crystal	symmetry	system	method	remark	result	lab value
trigonal Pt₃S₄Se₂	#164	-	rVV10	-	volume 20.1 Å³ per atom	-
germanium telluride	-	2D form	PBEsol	-	lowest optical phonon at the zone centre (negative if imaginary) 55.50 cm⁻¹	-
PbSi3C4	P3m1	-	PBEsol	-	lattice constant a 3.230 Å; lattice constant c 10.72 Å; density 5.821 g/cm³; mean distance to the nearest neighbour 1.915 Å	-
trigonal Au₂BiScO₄	#164	under biaxial strain of +0.75% in the (0001) plane	PBEsol	-	energy relative to the unstrained cell 0.550 meV/atom; mean in-plane stress, positive in tension 0.871 GPa	-
orthorhombic WMo	#65	-	MACE-MPA-0 (machine-learned potential)	without LO-TO splitting	top optical phonon 229 cm⁻¹	-
monoclinic ScGaAl₂N₄	#6	under biaxial strain of +1.6% in the (001) plane	PBE	-	mean electron mass 0.30 electron masses	-
hexagonal tin antimonide	#187	-	PET-OMAD-S (machine-learned potential)	-	volume 26.2 Å³ per atom	SnSb (Fm-3m): volume = 28.79 Å³/atom (diffraction)
orthorhombic Zr₃MoN₄	#65	uniaxially strained by +0.75% along [010]	r²SCAN	-	density of states within about 0.2 eV of the Fermi level 0.278 states/eV per atom	-
tetragonal BaSrZr₂O₆	#123	under biaxial strain of -4.5% in the (001) plane	LDA	-	mean electron mass 0.45 electron masses	-
tetragonal SrCuSnO₄	#107	-	PBEsol	-	energy of formation -1.58 eV per atom	-
orthorhombic MnFe₂Au	#25	-	r²SCAN	not the ground state; doubtful: it includes the strain energy of another functional's geometry	energy of formation -0.01 eV per atom	-
PbTe2O5	P21/c	-	PBEsol	-	mean distance from the Te site to its 3 nearest neighbours 1.925 Å	-